Calculations on MnCoGe in I4mm with GGA-PBEsol yield a lowest q = 0 optical phonon frequency ν_opt (minus sign if imaginary) of 195.7 1/cm.
With MACE-MPA-0+D3(BJ) (machine-learned potential), we obtain for ordered Sc₀.₃₇₅Ga₀.₁₂₅Al₀.₅N in Cm (-2% (010) biaxial strain) a volume of 11.6 Å³/atom.
With GGA-PBEsol, we obtain for Gd₂CN₂O₂ in P3̄m1 (+1.6% (0001) biaxial strain) a length of lattice vector a of 3.815 Å, a cell parameter along the c axis of 8.068 Å, a mass per unit volume of 6.313 g/cc, a mean nearest-neighbour distance of 1.827 Å, a min. Gd–1NN distance of 2.270 Å and a first-shell Gd bond distance (max.) of 2.589 Å. When unstrained Gd2CN2O2 (P-3m1) is measured, a = 3.781 Å (powder X-ray diffraction).
Calculations on Cu₃Co₄Ru in Cm with r²SCAN yield a formation energy from the elements of 0.18 eV/atom.